Calculated properties

When In2Ta3Cl9 in C2/m is calculated with r2SCAN+rVV10, the density ρ is 5.24 g/cc, the energy above the convex hull of competing phases is -17 meV per atom and the E_coh is 4.43 eV per atom. When beta-ruthenium tetraphosphide in P-1 is calculated with r2SCAN+rVV10, from the elastic constants, the polycrystalline P-wave velocity V_P is 8.12 km s⁻¹, the shear-wave speed in the polycrystal is 4.93 km s⁻¹ and the θ_D from the elastic constants C_ij is 645 K. We ran GGA-PBE on Ag5Bi3S7 in R3m and found that its total magnetic moment per atom is 0.00 μB per atom. We ran r²SCAN on orthorhombic Ge1 Ni5 Si2 Sr1 in Cmcm (non-spin-polarized) and found that its density ρ is 6.55 g/cc, its E_coh is 4.76 eV per atom and its DOS(E_F) is 0.47 per eV per atom. When trigonal As3 K3 Sb4 in P-3 is calculated with GGA-PBE, the density ρ is 3.20 g/cc and the E_coh is 2.51 eV per atom. When cubic Fe4 Mg1 Zr1 in F-43m is calculated with r²SCAN, the site magnetic moment (max.) is 2.51 Bohr magnetons, the net magnetization is 1.07 T, the absolute spin polarisation at the Fermi level is 70 % and the energy change from FM to the most stable non-FM ordering is 65 meV per magnetic atom. We ran r²SCAN on Cs5Au3TeO3 in P-3m1 and found that its heat of formation is -0.96 eV per atom. When orthorhombic Cl1 N1 Zn2 in Pna21 is calculated with HSE, the computed energy band gap is 3.61 eV. In the lab, Cl1 N1 Zn2 (Pna21) shows a band gap of 3.21 eV.